SnNa$_{4}$ in I4/m, tetragonal was studied in PBEsol, where its ω$_{log}$ (with SOC) equals 8.6 meV and its λ⟨ω²⟩ with SOC equals 25 meV².
LiNiPO4 in Cmcm was studied in r2SCAN+U, where its computed minimum vertical gap between the valence and conduction bands equals 4.02 eV. Experiment gives LiNiPO4 (Pnma) an optical gap of 5.1 eV (powder, main absorption edge in diffuse reflectance).
BiSb3Te6 in R3m (temperature: 600, bands: hse06, carriers: electrons, doping: 19) was studied in strained cells' levels (r2SCAN, without spin-orbit coupling), where its CBM deformation potential E$_{def}$ equals 3.8 eV.
CuPd$_{7}$(110) surface in Fm$\bar{3}$m, cubic was studied in r2SCAN, where its work function Φ equals 4.79 eV.
BrF$_{3}$(130) surface in Cmc2$_{1}$, orthorhombic was studied in r2SCAN+rVV10, where its surface energy σ equals 0.19 J/m2.
Within r2SCAN+rVV10, PbHgLi$_{2}$ in Fm$\bar{3}$m, cubic is found to have an average volume per atom of 19.2 Å3/atom.
Within r2SCAN, CsCl-type AlOs(210) surface is found to have a surface energy σ of 2.84 J/m2.
Within r2SCAN, Zr$_{6}$CN$_{5}$ in C2/m, monoclinic is found to have a heat of formation of -1.81 eV atom⁻¹.
Within HSE06, BaAl4O7 in C2/c is found to have an average volume per atom of 13.8 Å3/atom.
Within r2SCAN+rVV10, NbSe$_{5}$(001) surface in C2/m, monoclinic is found to have a surface energy σ of 0.20 J/m2.
zircon-type ScAsO4 in I41/amd was studied in r2SCAN's bands and phonons, by Fröhlich's formula, where its Fröhlich coupling constant α of the more strongly coupled carrier (r2SCAN phonons) equals 4.3.
Within r2SCAN, ZnP in Pbca is found to have a lattice thermal conductivity along the a axis at 300 K from the Boltzmann transport equation with r2SCAN of 4.44 W/(m·K), a lattice thermal conductivity along the b axis at 300 K (BTE, r2SCAN) of 5.84 W/(m·K), a phonon thermal conductivity along the c axis at 300 K from r2SCAN Boltzmann transport calculations of 5.13 W/(m·K), a Λ at κ$_{cum}$/κ$_{L}$ = 0.5 (r2SCAN phonon BTE, 300 K) of 110.3 nm, a Tr(κ$_{L}$)/3 of the isotopically pure material at 300 K (BTE, r2SCAN functional) of 5.21 W/(m·K) and a τ$_{4ph}$⁻¹/τ$_{tot}$⁻¹ for heat-carrying modes (r2SCAN-BTE, T = 300 K) of 10.0 %.
Within HSE06, TiCu$_{4}$Se$_{4}$ in P$\bar{4}$3m, cubic is found to have a computed minimum vertical gap between the valence and conduction bands of 2.28 eV. When it is measured, the smallest direct gap is 1.35 eV (cubic, Cu-disordered, powder, UV-Vis spectrophotometry).
Within a calculation of effective masses (r2SCAN on HSE06's structure, without spin-orbit coupling), Zn$_{4}$TeS$_{3}$ in P$\bar{4}$3m, cubic is found to have a splitting between the top two valence bands at the VBM of 0.00 eV.
Within r2SCAN+U, FeP$_{3}$O$_{9}$ in Cc, monoclinic is found to have a G of 49 GPa and a tensile modulus of 115 GPa.
Al$_{7}$ScN$_{8}$ in Cm, monoclinic was studied in BSE on r2SCAN, where its X-ray linear dichroism (XLD) at the nitrogen K edge equals 1.25 Mb and its energy of the first N K-edge peak below the conduction band minimum (BSE) equals 1.1 eV.